When hexagonal close-packed niobium is calculated with DFT (LDA), the atomic volume is 18 Å^3/atom. Experiment gives Nb (Im-3m) a volume of 17.98 Å³/atom (diffraction).
We ran DFT-PBE on ZrSi5C6 (P3m1, #156) (remark: doubtful: the cell is unstable against strain in DFT) and found that its elastic constant C11 is 392.7 GPa, its elastic constant C12 is 95.92 GPa, its elastic constant C13 is 71.00 GPa, its elastic constant C33 is 452.4 GPa and its elastic constant C44 is -1992 GPa.
We ran PBEsol+D3 on NaLiS2 (P3m1) (+0.5% biaxial strain in the (0001) plane) (remark: doubtful) and found that its mh* (harmonic average over directions) is 1.262 m₀.
When La2Si2O7 (lanthanum disilicate) (Fd-3m, #227) (under uniaxial strain of -0.8% in the [001] direction) is calculated with DFT-PBE (remark: without LO-TO splitting), the highest Γ-point phonon frequency is 652 1/cm.
When TaPtSi2 (Pmn21, #31) is calculated with DFT (r2SCAN), the E_f is -0.3 eV/atom.
We ran DFT (r2SCAN) on NiAgIn2 (C2/m) and found that its atomic volume is 20 Å^3/atom.
We ran PBEsol+U on MnCr2O4 (manganese chromite) (F-43m, #216) (biaxially strained by +1% in the (001) plane) and found that its net magnetization is 0.9 μ_B/atom. When unstrained MnCr2O4 (phase not stated) is measured, the saturation moment per atom is 0.171 μB (4.2 K, measured at 10 kOe).
When IrCoAl2 (P4/mmm, #123) is calculated with DFT (r2SCAN), the net magnetization is 0.1 μ_B/atom.